ordered Ga$_{0.5}$Al$_{0.5}$N (space group R3m, no. 160) by r2SCAN -> volume 11 Å³/atom
CdLi$_{2}$I$_{4}$ (space group P$\bar{4}$2m, no. 111), under biaxial strain of -1.2% in the (001) plane by B1WC -> computed smallest direct gap 3.562 eV
Pb$_{2}$ClF$_{5}$ (space group I4mm, no. 107) by optPBE-vdW (remark: without LO-TO splitting) -> highest zone-center phonon 455 cm-1
Ga$_{7}$P$_{2}$As$_{2}$Sb$_{3}$ (space group I$\bar{4}$m2, no. 119) by PBEsol -> shear modulus (Hill average) 37.85 GPa, Young's modulus (Hill average) 94.70 GPa, elastic constant C11 120.2 GPa, elastic constant C12 25.22 GPa, elastic constant C13 45.27 GPa, elastic constant C33 98.53 GPa
Na$_{3}$ClBr$_{2}$ (space group P$\bar{3}$m1, no. 164) by MACE-MPA-0 (machine-learned potential) -> formation energy -1.8 eV/atom
AgNi$_{3}$ (space group Pm$\bar{3}$m, no. 221) by rVV10 -> bulk modulus 158 GPa
Nb2W2VC5 (space group P3m1) by r2SCAN -> volume 11 Å³/atom
Al$_{2}$AgPtTi$_{2}$ (space group P$\bar{6}$m2, no. 187) by EAM (force field) (remark: without LO-TO splitting) -> highest zone-center phonon 289 cm-1
In$_{5}$IrLa (space group P4/mmm, no. 123) by r2SCAN -> density of states within about 0.2 eV of the Fermi level 0.314 states/eV per atom
NiCo$_{2}$Pt$_{6}$Mg$_{3}$ (space group C2/m, no. 12) by PBEsol -> magnetic moment 0.4 μB/atom
Pd2HgCu3 (space group P4/mmm) by BEEF-vdW -> formation energy 0.0 eV/atom
L21 AlCo$_{2}$Ta by optB88-vdW -> density of states within about 0.2 eV of the Fermi level 0.588 states/eV per atom, mean Fermi velocity 2.568 10⁵ m/s, spin polarisation near the Fermi level 1.11 %, largest spin moment on one atom 0.852 μB [experimental value: ordered moment = 0.75 μB (for Co)]